DFT results

## BaSr3S4 (P4/mmm)
HSE06 hybrid DFT results
calculated E_gap: 3.20 eV

## LiTi2C (R3m)
DFT-LDA results
ΔEf: -0.40 eV per atom

## Hg2SeTe (Pmn21)
TPSS results
volume per atom: 33.6 A^3/atom

## BaZrO3 (I4/mcm), under +1.5% shear between [110] and [001]
MACE-MPA-0 (machine-learned potential) results
E(ε) − E(0): 0.769 meV/atom
σ_shear: 1.100 GPa

## A15 Cr3Pt (Pm-3n)
MACE-MPA-0 (machine-learned potential) results
volume per atom: 13.0 A^3/atom
observed: volume 13.08 Å³/atom (diffraction)

## SrCaMgS3 (C2/c)
HSE06 hybrid DFT results
lowest zone-center optical phonon frequency (negative if imaginary): -88.32 1/cm

## AlBAs2 (P-4m2), (100) biaxial strain, ε∥ = -3%, ε⊥ = 0
rMGGAC results
calculated E_gap: 0.80 eV

## K2NaI2Br (Immm)
MS2 results
remark: doubtful: it includes the strain energy of another functional's geometry
ΔEf: -1.67 eV per atom

## Al3AsSb2 (I-4m2)
RS-DDH results
calculated E_gap: 1.46 eV

## TlGa4AlP6 (P3m1)
HISS results
elastic-constant Debye temperature TD: 415.5 K

## ordered W0.25Mo0.75S1.5Te0.5 (P3m1), (0001) biaxial strain, ε∥ = +2.4%, ε⊥ = 0
rVV10 results
E(ε) − E(0): 15.86 meV/atom
half-trace of the in-plane stress tensor (compression negative): 4.931 GPa

## Ta2GaB (P63/mmc)
GGA-PBEsol results
electrical resistivity at 300 K: 14.3 micro-ohm cm

## ZrSn3S8 (R-3m)
r2SCAN+D3(BJ) results
lowest zone-center optical phonon frequency (negative if imaginary): 13.66 1/cm

## CaMn2Bi2 (I4/mmm), under 0.5 GPa
r2SCAN meta-GGA results
calculated minimum direct band gap: 0.712 eV

## NiAgCu2 (I-4m2)
HSE06 hybrid DFT results
ΔEf: 0.18 eV per atom

## ordered Mg0.5Zn0.25Cd0.25Se (Cm)
HISS results
calculated minimum direct band gap: 3.012 eV